Computed values

A Fe dopant on a Zn site in hexagonal ZnIn2S4 (space group P6_3mc, No. 186) (1 in every 6 substituted) was studied in r2SCAN+rVV10 (remark: doubtful: it includes the strain energy of another functional's geometry), where its substitution energy equals 1.07 eV.
Within r2SCAN, rhombohedral AgLiCl2 (space group R-3m, No. 166) is found to have a lattice parameter a of 3.750 Å, a lattice constant c of 18.93 Å, a mass density of 4.012 g cm⁻³, an average nearest-neighbor distance of 2.638 Å and a shortest interatomic distance d_min of 2.595 Å.
Within SevenNet-0 (machine-learned potential), the (11-20) surface of InGaAlAs3 (space group P3m1) (8.3 Å film) is found to have a surface energy σ of 0.46 J m-2.
Within PBEsol, monoclinic BaTeO3 (001) (space group P2_1/m, No. 11) (t_film = 20.3 Å) is found to have an electron affinity of 2.67 eV.
Within WC, orthorhombic ScVSi2 (100) (space group Pmn2_1, No. 31) (t_film = 5.4 Å) is found to have a vacuum work function of 3.64 eV.
Fe substituting for Co in RhCo (space group P-6m2) (1 in 18) was studied in r2SCAN, where its electronic density of states near the Fermi level (within about 0.4 eV) equals 0.823 states/eV per atom, its spin polarization ratio near the Fermi energy equals -40.30 %, its net spin magnetization integrated over the cell equals 49.83 μB and its maximum local spin moment equals 3.207 μB.
Within WC, a (0001) film of Ag (about 7 Å thick) is found to have an electronic density of states near the Fermi level (within about 0.2 eV) of 0.299 states/eV per atom.
orthorhombic CsPbBr3 (010) (space group Pnma, No. 62) (t_film = 9.1 Å) was studied in PBEsol, where its ionization energy equals 5.92 eV. Experiment gives CsPbBr3 (orthorhombic perovskite, Pnma) an ionisation energy of 6.53 eV (film, UPS with fitted band onset).